Computed values

trigonal Zr4Al2CO (P312) was studied in DFT (PBEsol), where its volume per atom equals 16.3 Å3/atom.
hexagonal HfZrN2 (P-6m2) (+2.4% isotropic strain within the (0001) plane) was studied in DFT (PBEsol), where its volume per atom equals 12.0 Å3/atom.
Within DFT (PBE), rhombohedral Hf2Ti3N5 (R-3m) (ε_[0001] = -0.5%, uniaxial) is found to have a volume per atom of 10.4 Å3/atom.
rhombohedral Na2NbSbO6 (R-3) (ordered, space group R-3, 0% unlike pairs) was studied in MACE-MPA-0 (machine-learned potential), where its volume per atom equals 13.5 Å3/atom.
Within DFT (PBEsol), orthorhombic lead zirconate (PbZrO3) (Amm2) (under 6 GPa) is found to have a volume per atom of 13.9 Å3/atom. Measurements on PbZrO3 (Amm2) at ambient pressure find a volume of 14.36 Å³/atom (diffraction).
Within DFT (PBE), AlInGa6Sb8 (F-43m) (+1% biaxial strain in the (110) plane) is found to have a volume per atom of 31.3 Å3/atom.
Within WC, orthorhombic titanium orthosilicate (TiSiO4) (Cmmm) is found to have a volume per atom of 9.2 Å3/atom.
hexagonal PbGe3 (P63mc) was studied in PET-MAD-S 1.6 (machine-learned potential), where its volume per atom equals 27.6 Å3/atom.
Within rev-vdW-DF2, Zr2SeTe3 (P3m1) (-0.5% biaxial strain in the (0001) plane) is found to have a volume per atom of 28.9 Å3/atom.
Within DFT (PBE), monoclinic Ga4Al3As7 (Cm) (ordered, space group Cm, 43% unlike pairs) is found to have a volume per atom of 23.8 Å3/atom.
Within rSCAN, orthorhombic Pt3Pd3GeSi2 (Amm2) (-2.4% isotropic strain within the (001) plane) is found to have a volume per atom of 14.7 Å3/atom.
tetragonal bismuth oxyselenide (Bi2O2Se) (I4/mmm) (ε_[001] = +4.5%, uniaxial) was studied in PBE+D3(BJ), where its volume per atom equals 19.3 Å3/atom. As measured, unstrained Bi2O2Se (I4/mmm) has a volume of 18.49 Å³/atom (diffraction).
tetragonal Pb2HfNbO6 (P4/mmm) (+0.75% isotropic strain within the (100) plane) was studied in DFT (PBEsol), where its volume per atom equals 13.7 Å3/atom.
tetragonal silica (SiO2) (I41/amd) was studied in DFT (PBE), where its volume per atom equals 8.8 Å3/atom. Experimentally, SiO2 (P3221) has a volume of 12.56 Å³/atom (diffraction).
Within DFT (PBEsol), orthorhombic TlGaTi2S6 (Pmm2) (+0.8% isotropic strain within the (001) plane) (remark: doubtful) is found to have a volume per atom of 22.6 Å3/atom.
cubic HfZr3Se8 (P-43m) was studied in GFN1-xTB (tight binding), where its volume per atom equals 23.7 Å3/atom.
Within Stillinger-Weber (force field), Cd2Zn2S3Se (P3m1) (+3% biaxial strain in the (0001) plane) is found to have a volume per atom of 23.4 Å3/atom.
tetragonal Ba2TiSnO6 (P4/mmm) (+1.6% isotropic strain within the (001) plane) was studied in DFT (PBEsol), where its volume per atom equals 13.6 Å3/atom.
tetragonal Sr2ZrRuO6 (I4/m) (-2.4% isotropic strain within the (100) plane) was studied in MACE-MPA-0 (machine-learned potential), where its volume per atom equals 13.1 Å3/atom.
Within DFT (PBEsol), cubic MgPb3 (Pm-3m) is found to have a volume per atom of 27.9 Å3/atom.
tetragonal TaW2Ge3Si3 (I4mm) was studied in DFT (PBEsol), where its volume per atom equals 14.4 Å3/atom.
Within MEAM (force field), alpha-cobalt (P63/mmc) (-1.6% isotropic strain within the (0001) plane) is found to have a volume per atom of 10.8 Å3/atom. Experiment gives unstrained Co (P63/mmc) a volume of 11.08 Å³/atom (diffraction).
CsGeClI2 (Pmmm) was studied in PET-OMAD-S (machine-learned potential), where its volume per atom equals 36.0 Å3/atom.
HfSi4CGe4 (R3m) was studied in r2SCAN meta-GGA, where its volume per atom equals 19.2 Å3/atom.